First-principles data

compound & symmetry & case & lab value & functional & remark & calculated band gap E_g [eV] \\
\hline
Al5As2Sb3(11-20) surface & R3m, rhombohedral & film 8.4 angstroms in thickness & - & HISS & - & 1.67 \\
La2Rh2Pd(100) surface & P4/mbm, tetragonal & film 11.0 angstroms in thickness & - & HISS & - & 0.00 \\
TlInF3(010) surface & C2/m, monoclinic & film 8.7 angstroms in thickness & - & HSE06 & - & 3.16 \\
AgAlO2 & P63/mmc & (10-10) surface, 12.5 Å film & bulk AgAlO2 (orthorhombic β, Pna21): band gap = 2.95 eV & HSE06 & - & 2.48 \\
Zr4AlIn & Amm2 & - & - & HSE06 & - & 0.00 \\
1T-TaTe2 & P-3m1, trigonal & - & TaTe2 (C2/m): band gap = 0 eV (metallic, no gap) & HSE06+D3(BJ) & - & 0.00 \\
Hf6AgSb2 & - & (10-10) thin film, ca. 13 Å thick, in the ordered crystal's own setting, outermost Hf sites occupied by Sc & - & HSEsol & - & 0.00 \\
CdHg2S3(100) surface & I-4m2, tetragonal & film 6.2 angstroms in thickness & - & HISS+SOC & - & 2.29 \\
Cs2SnPbBr6 & P4/m, tetragonal & - & - & HSE06 & - & 1.79 \\
Ag3AuGa3 & Amm2, orthorhombic & - & - & PBEsol & - & 0.00 \\
Sn3Ge2C3 & R3m, rhombohedral & - & - & PBEsol+SOC & - & 0.00 \\
Mg8N4H3F & R-3m & - & - & LC-ωPBE & - & 6.76 \\
InAl3P4 & Cm, monoclinic & - & - & HISS & - & 2.73 \\
TaSi2C3 & Cmc21, orthorhombic & - & - & HSE06 & - & 0.00 \\
Ti2RhN(11-20) surface & R-3m, rhombohedral & film 7.3 angstroms in thickness & - & HSE06 & - & 0.00 \\
NiSeS(001) surface & P213, cubic & film 8.5 angstroms in thickness & - & HISS & doubtful & 0.93 \\